Calculated properties

GaTaO$_{4}$ in C2/m was studied in HSE06, where its calculated direct gap E$_{g}$,dir equals 5.574 eV.
The (100) surface of ScGeTaO6 in P42nm (9.3 Å film) was studied in HSE06, where its calculated direct gap E$_{g}$,dir equals 4.340 eV.
Within PBEsol, AuAlS$_{2}$ in P2/c is found to have a calculated direct gap E$_{g}$,dir of 1.180 eV.
A sheet of AsS2 in C2 (2 layers) was studied in HSE06+D3, where its calculated direct gap E$_{g}$,dir equals 3.281 eV and its directionally averaged hole effective mass (harmonic mean) equals 0.580 m_0.
The (010) surface of Cd$_{2}$ZnSe$_{3}$ in Imm2 (6.3 Å film) was studied in HSE06, where its calculated direct gap E$_{g}$,dir equals 2.347 eV. Experiment gives bulk Cd2ZnSe3 (alloy, P63mc) a band gap of 1.99 eV (295 K, photoluminescence).
Within r²SCAN+rVV10, a 2D form of ScGe$_{2}$Sb$_{3}$Te$_{8}$ in Cm (1 layer) (remark: doubtful: the gap is so narrow that the bands may be crossed or inverted) is found to have a calculated direct gap E$_{g}$,dir of 0.233 eV.
A 2D form of InGaSe$_{3}$ in Cmc2$_{1}$ (1 layer) was studied in LDA, where its calculated direct gap E$_{g}$,dir equals 1.256 eV.
Within HSE06, the (100) surface of BiSO in I4/mmm (7.8 Å film) is found to have a calculated direct gap E$_{g}$,dir of 1.668 eV.
A 2D form of In$_{2}$ZrI$_{6}$ in R$\bar{3}$ (3 layers) was studied in HISS, where its calculated direct gap E$_{g}$,dir equals 2.246 eV.
The (11$\bar{2}$0) surface of Pb$_{2}$CdSnTe$_{4}$ in R3m (11.2 Å film) was studied in vdW-DF-cx, where its calculated direct gap E$_{g}$,dir equals 0.707 eV.
Within HSE06, BeZn$_{2}$S$_{3}$ in Imm2 is found to have a calculated direct gap E$_{g}$,dir of 4.052 eV.
Within r²SCAN+SOC, the (11-20) surface of YScCS in P63mc (8.9 Å film) is found to have a calculated direct gap E$_{g}$,dir of 0.617 eV.